Computed values

We ran DFT-PBEsol on Li2TaNbO6 [R3, no. 146] (-2.25% equibiaxial strain in (11-20)) and found that its computed electronic band gap is 3.52 eV.
We ran PET-MAD-S 1.6 (machine-learned potential) on ZrTi7N4 [Amm2] (-3% uniaxial strain along [001]) (remark: without LO-TO splitting) and found that its highest Γ-point phonon frequency is 706 1/cm.
When GaAlO3 [R-3] is calculated with DFT-PBE, the ΔE relative to the R32 configuration is -3.478 meV/atom.
When CoAgZn2 [P4/mmm] (+1% biaxial strain in the (001) plane) is calculated with DFT-PBE (remark: without LO-TO splitting), the highest Γ-point phonon frequency is 224 1/cm.
When Hf2Zr3O10 [R-3m, no. 166] (at 2 gigapascals) is calculated with PW91, the computed Eg (direct) is 3.729 eV.
We ran GW (G0W0@LDA) on gallium monophosphide (GaP) and found that its computed Eg (direct) is 2.335 eV. When GaP (F-43m) is measured, the smallest direct gap is 2.74 eV.
We ran optB88-vdW on SnGeSi [Cm] (+1.6% biaxial strain in the (100) plane) and found that its volume is 27.4 A^3/atom.
When barium vanadium trisulfide (BaVS3) [P6_3/mmc, no. 194] is calculated with HSE03, the magnetic moment is 0.20 μ_B/atom.
When Cu2GeSiO6 [R3, no. 146] is calculated with DFT-PBEsol, the volume is 9.3 A^3/atom.
When Ge3As5 [R3m, no. 160] (at 1 gigapascals) is calculated with rev-vdW-DF2, the density of states within about 0.2 eV of the Fermi energy is 0.337 states/eV per atom.
When TiHfCN [Pm, no. 6] (+1.6% [001] uniaxial strain) is calculated with DFT-PBEsol, the volume is 10.9 A^3/atom.
When chalcopyrite ZnGeAs2 [I-42d] (+1.5% uniaxial strain along [001], other dimensions held) is calculated with PET-OMat-S (machine-learned potential) (remark: without LO-TO splitting), the highest Γ-point phonon frequency is 253 1/cm. Experimentally, unstrained ZnGeAs2 (I-42d) has a highest zone-centre phonon of 276 cm⁻¹ (room-temperature micro-Raman).
When TeMoO6 [P4/mmm] (at 2.5 GPa) is calculated with MS2, the volume is 13.3 A^3/atom.
When sodium metabismuthate (NaBiO3) [R3c, no. 161] (initial structure: R3c) is calculated with SevenNet-0 (machine-learned potential), the Debye temperature from elastic constants is 367.7 K.
When Hf6NbC4N3 [R3m, no. 160] (-2% equibiaxial strain in (11-20)) is calculated with DFT-r2SCAN, the density of states within about 0.4 eV of the Fermi energy is 0.194 states/eV per atom, the E_strain is 17.50 meV/atom and the ⟨σ∥⟩ (tension positive) is -12.11 GPa.
We ran PBE+D3(BJ) on WMoS3Te [Imm2] (-2.25% biaxial strain in the (010) plane) and found that its computed electronic band gap is 0.00 eV.
When wurtzite ZnSe [P63mc] is calculated with MACE-MPA-0+D3(BJ) (machine-learned potential), the polycrystalline shear modulus in the Voigt-Reuss-Hill approximation is 26.15 GPa, the Young's modulus E in the Hill approximation is 69.37 GPa, the c11 is 101.3 GPa, the c12 is 54.54 GPa, the c13 is 40.04 GPa and the c33 is 128.3 GPa. In experiments on ZnSe (F-43m), the shear modulus is 29.1 GPa and the Young's modulus is 70.3 GPa (polycrystal, CVD).
We ran SevenNet-0 (machine-learned potential) on MgZn3O4 [P3m1, no. 156] and found that its volume is 12.4 A^3/atom.
When CdI2-type manganous iodide (at 8 gigapascals) is calculated with rev-vdW-DF2 (remark: not the ground state), the lowest q = 0 optical phonon frequency ν_opt (minus sign if imaginary) is 88.12 1/cm.
We ran rVV10 on B2NP [C2/m] and found that its unit cell dimension a is 14.85 Å, its lattice parameter b is 2.842 Å, its unit-cell edge length c is 5.058 Å, its volumetric mass density is 2.172 g/cc, its mean nearest-neighbour (NN) spacing is 1.566 Å and its β angle of the conventional unit cell is 107.4 deg.
When GeSi3 [C2/m] is calculated with DFT-PBE, the unit cell dimension a is 14.54 Å, the lattice parameter b is 3.895 Å, the unit-cell edge length c is 6.750 Å, the volumetric mass density is 3.078 g/cc, the mean nearest-neighbour (NN) spacing is 2.380 Å and the β angle of the conventional unit cell is 117.7 deg.
When body-centered cubic elemental tantalum (+4.5% equibiaxial strain in (110)) is calculated with DFT-PBEsol, the volume is 18.4 A^3/atom. In experiments on unstrained Ta (Im-3m), the volume is 18.06 Å³/atom (diffraction).
When cobaltosic oxide (Co3O4) [Fd-3m, no. 227] is calculated with DFT-HSE06, the magnetic moment is 0.00 μ_B/atom.
We ran DFT-PBE on ZnZrSb2 [R3m, no. 160] (at the lattice parameters of ZnTiSb2) (remark: doubtful: the gap is so narrow that the bands may be inverted) and found that its hole effective mass (harmonic mean over directions) is 0.473 m0.